{"formula": "HgBaO2", "sg": "P-31m, trigonal", "xc": "G0W0 with spin-orbit coupling", "calculated energy gap [eV]": 3.75}
{"formula": "In3TlCl4", "sg": "R3, rhombohedral", "xc": "r²SCAN+rVV10", "calculated energy gap [eV]": 1.21}
{"formula": "elpasolite BiNaCs2F6", "xc": "HSE06 hybrid DFT", "calculated energy gap [eV]": 6.45}
{"formula": "Ba2SiO3S", "sg": "R-3m", "xc": "DFT (PBE)", "calculated energy gap [eV]": 3.18}
{"formula": "Ta2Zr5B13", "sg": "P-6m2, hexagonal", "xc": "DFT (PBE)", "calculated energy gap [eV]": 0.00}
{"formula": "HfLiSe2", "sg": "P3m1, trigonal", "xc": "r2SCAN meta-GGA", "calculated energy gap [eV]": 0.00}
{"formula": "FeLuO3", "sg": "Cmcm, orthorhombic", "observed": "FeLuO3 (orthorhombic perovskite, Pnma): optical gap = 2.06 eV (powder, UV-visible absorbance)", "xc": "r²SCANh", "calculated energy gap [eV]": 2.53}
{"formula": "ThCu2Se3", "sg": "C2/m, monoclinic", "xc": "r²SCAN+rVV10", "calculated energy gap [eV]": 0.48}
{"formula": "VLi2Te2O9", "sg": "P-1, triclinic", "xc": "r²SCAN+U", "calculated energy gap [eV]": 1.51}
{"formula": "S2O3Cl3", "sg": "P1, triclinic", "xc": "r²SCAN+D4", "calculated energy gap [eV]": 1.99}
{"formula": "Ca(SH)2", "sg": "P-3m1", "xc": "HSE06 hybrid DFT", "calculated energy gap [eV]": 4.54}
{"formula": "TaRb3S4", "sg": "I-43m, cubic", "xc": "r²SCAN+rVV10", "calculated energy gap [eV]": 2.93}
{"formula": "Hg9O6Br2", "sg": "P1, triclinic", "xc": "r²SCAN+D4", "calculated energy gap [eV]": 1.47}
{"formula": "BiTlF6", "sg": "Fm-3m, cubic", "xc": "HSE06 hybrid DFT", "calculated energy gap [eV]": 2.37}
{"formula": "TaCsI6", "sg": "R-3m, rhombohedral", "xc": "HSE06 hybrid DFT", "calculated energy gap [eV]": 1.52}
{"formula": "Hg10Te9", "sg": "P3m1", "xc": "r2SCAN meta-GGA", "calculated energy gap [eV]": 0.00}
{"formula": "MgCs2Br4", "sg": "P2_1/m, monoclinic", "xc": "HSE06 hybrid DFT", "calculated energy gap [eV]": 5.41}
{"formula": "Cr2PbS4", "sg": "Fd-3m, cubic", "xc": "r2SCAN meta-GGA", "calculated energy gap [eV]": 0.34}
{"formula": "K3Si5B11", "sg": "Cm, monoclinic", "xc": "HSE06 hybrid DFT", "calculated energy gap [eV]": 2.91}
{"formula": "Sc3Co2F15", "sg": "P2/m, monoclinic", "xc": "r²SCAN+U", "calculated energy gap [eV]": 2.31}
{"formula": "PdSe2", "sg": "Pa-3", "observed": "PdSe2 (layered pentagonal, Pbca): band gap = 0.49 eV (300 K, photoconductor spectral response)", "xc": "r2SCAN meta-GGA", "calculated energy gap [eV]": 0.00}
{"formula": "Ga2ZnCu2S5", "sg": "C222, orthorhombic", "xc": "HSE06 hybrid DFT", "calculated energy gap [eV]": 2.19}
{"formula": "RuThTe", "sg": "F-43m, cubic", "xc": "HSE06 hybrid DFT", "calculated energy gap [eV]": 0.73}
{"formula": "cerium dodecaboride (CeB12)", "sg": "Fm-3m, cubic", "xc": "r2SCAN meta-GGA", "calculated energy gap [eV]": 0.00}
{"formula": "Cu2ZrMg", "sg": "Fm-3m, cubic", "xc": "r2SCAN meta-GGA", "calculated energy gap [eV]": 0.00}
{"formula": "NaLi2AlH6", "sg": "R3", "xc": "r2SCAN meta-GGA", "calculated energy gap [eV]": 4.00}
{"formula": "Ba(OH)2·H2O", "sg": "Pm, monoclinic", "xc": "r²SCAN+rVV10", "calculated energy gap [eV]": 5.43}
{"formula": "PdCuO2", "sg": "Pmna, orthorhombic", "xc": "DFT (PBE)", "calculated energy gap [eV]": 0.24}
{"formula": "Ca4P2Te", "sg": "C2/m, monoclinic", "xc": "HSE06 hybrid DFT", "calculated energy gap [eV]": 2.02}
{"formula": "Al4SiP2S", "sg": "I-42m, tetragonal", "xc": "HSE06+D3", "calculated energy gap [eV]": 1.69}
{"formula": "Ni4MnMg", "sg": "F-43m, cubic", "xc": "r2SCAN meta-GGA", "calculated energy gap [eV]": 0.00}
{"formula": "CsGe", "sg": "C2/c", "xc": "HSE06 hybrid DFT", "calculated energy gap [eV]": 1.84}